Computed values

Compound	Symmetry	System	Theory	Remark	Result	measured
hexagonal copper(II) selenide	-	-	rVV10	-	density of states within about 0.4 eV of the Fermi level 0.338 states/eV per atom	-
TiZr3SSe7	P3m1	-	PBE+D3(BJ)	-	density 5.455 g/cm³; mean distance to the nearest neighbour 2.629 Å; lattice constant a 3.666 Å; lattice constant c 23.71 Å; mean distance from the Ti site to its 6 nearest neighbours 2.580 Å	-
ZrTi3Ge4Si4	C2	-	PET-MAD-S 1.6 (machine-learned potential)	without LO-TO splitting	top optical phonon 368 cm-1	-
Zr$_4$TiN$_5$	R$\bar{3}$m, rhombohedral	-	DFT-PBEsol	-	energy of formation -1.94 eV/atom	-
o-hafnia	Pca2$_1$, orthorhombic	(001) plane strained biaxially by -1.5%	DFT-PBEsol	-	volume 10.7 Å³/atom	unstrained HfO2 (P21/c): volume = 11.53 Å³/atom (diffraction)
Lu$_4$ScGaAl$_2$O$_{12}$	R3, rhombohedral	uniaxial strain ε = +2.4% along [1$\bar{1}$00]	SevenNet-0 (machine-learned potential)	-	volume 11.8 Å³/atom	-
BiScO$_3$ (bismuth scandate)	R3c, rhombohedral	P = 3 GPa	PET-OMat-S (machine-learned potential)	-	volume 13.7 Å³/atom	BiScO3 (C2) at ambient pressure: volume = 13.73 Å³/atom (diffraction)
Ga$_2$AlAs$_3$	P$\bar{4}$m2, tetragonal	(110) plane strained biaxially by +4.5%	DFT-PBEsol	-	strain normal to the (110) plane -4.526 %	-
hexagonal GdCu$_5$	-	-	PBE+U	-	density of states within about 0.2 eV of the Fermi level 0.558 states/eV per atom; spin polarisation near the Fermi level 15.41 %	-
In$_2$Ga$_3$Al$_3$N$_8$	Pm, monoclinic	sheared by +3.38% between the [001] and [010] axes	DFT-PBE	doubtful: the differences between the cells may be largely numerical noise or rounding	hole mass (harmonic mean over directions) 0.582 m_e	-
La$_3$Re$_2$O$_{10}$	C2/m, monoclinic	(001) plane strained biaxially by -2.25%	SevenNet-l3i5 (machine-learned potential)	-	volume 13.6 Å³/atom	unstrained La3Re2O10 (C2/m): volume = 13.31 Å³/atom (diffraction)
Zn2Hg2Se3Te	Pm	+2.4% uniaxial strain along [100]	DFT (LDA)	-	energy relative to the unstrained cell 3.433 meV/atom; uniaxial stress, positive in tension 1.761 GPa	-
Ga4TeSeS2	P3m1	-	PBE+D3(BJ)	-	density 4.702 g/cm³; mean distance to the nearest neighbour 2.440 Å; lattice constant a 3.768 Å; lattice constant c 15.79 Å; mean distance from the Ga site to its 4 nearest neighbours 2.460 Å	-
PtGeSeTe	P4/mmm	-	PET-OMat-S (machine-learned potential)	-	energy of formation -0.14 eV/atom	-
Ge$_3$Si	P$\bar{4}$m2, tetragonal	(100) plane strained biaxially by -2%	GFN1-xTB (tight binding)	-	volume 23.2 Å³/atom	-
BP	P63/mmc	-	DFT (LDA)	-	volume 15.4 Å³/atom	BP (F-43m): volume = 11.77 Å³/atom (diffraction)
InGa$_2$P$_2$As	Imm2, orthorhombic	uniaxial strain ε = -2.4% along [100]	DFT-PBEsol	-	volume 22.3 Å³/atom	-
CuGa2O4	Fd-3m	-	DFT-PBE	not the ground state; doubtful	density of states within about 0.4 eV of the Fermi level 0.480 states/eV per atom	-
CuPt-ordered Ga$_2$AsSb	-	uniaxial strain ε = -2% along [1$\bar{1}$00]	DFT-PBE	-	mean transverse strain 0.475 %	-
Ag$_5$FBr$_4$	I4/mmm, tetragonal	-	PET-MAD-S 1.6 (machine-learned potential)	without LO-TO splitting	top optical phonon 207 cm-1	-
InGaP$_2$	P3m1, trigonal	(0001) plane strained biaxially by -3%	GFN1-xTB (tight binding)	-	lowest optical phonon at the zone centre (negative if imaginary) 37.09 cm⁻¹	-
Pd2Si	P63/mmc	at 3 GPa	PET-OMat-S (machine-learned potential)	-	volume 14.2 Å³/atom	Pd2Si (P-62m) at ambient pressure: volume = 13.94 Å³/atom (diffraction)
PbZnTe$_2$	-	2D slab, biaxial in-plane strain ε = +0.5%	PBE0@PBE	-	calculated band gap 2.25 eV	-
cubic perovskite strontium hafnate	-	-	DFT-r2SCAN	doubtful	mean distance to the nearest neighbour 2.223 Å; mean distance from the Hf site to its 6 nearest neighbours 2.053 Å	-
beta-silicon nitride	-	P63 starting geometry	HSE06@PBE	-	calculated smallest direct gap 5.961 eV	Si3N4 (γ, spinel, Fd-3m): band gap = 5.05 eV (direct)
La2WO6	P212121	+1% uniaxial strain along [010]	DFT-r2SCAN	-	volume 14.9 Å³/atom	unstrained La2WO6 (Pmn21): volume = 15.04 Å³/atom (298 K, diffraction)
YScIn$_2$N$_4$	R$\bar{3}$m, rhombohedral	uniaxial strain ε = -1.5% along [11$\bar{2}$0]	DFT (LDA)	-	calculated band gap 1.71 eV	-
Co$_3$NiSi$_8$	I4/mmm, tetragonal	(001) plane strained biaxially by +2.25%	LDA (VWN)	-	density of states within about 0.4 eV of the Fermi level 0.275 states/eV per atom	-
GeSi11	Cm	-	GFN1-xTB (tight binding)	-	hole mass (harmonic mean over directions) 0.284 m_e; shear modulus (Hill average) 45.67 GPa; Young's modulus (Hill average) 115.8 GPa; Poisson's ratio (Hill average) 0.268; Vickers hardness (empirical estimate) 6.896 GPa	-
PbZnSSe	R3m, rhombohedral	fixed CdZnSSe cell	DFT-PBE	-	calculated smallest direct gap 1.262 eV	-
HoMnAl$_3$Si	Pmma, orthorhombic	-	DFT-PBE	4f levels left out	calculated gap between filled and empty bands at the mesh's k-points, which can be wider than the band gap (0 if under 0.1 eV) 0.00 eV	-
RuSi$_2$	Fm$\bar{3}$m, cubic	-	MACE-MPA-0 (machine-learned potential)	-	volume 15.3 Å³/atom	-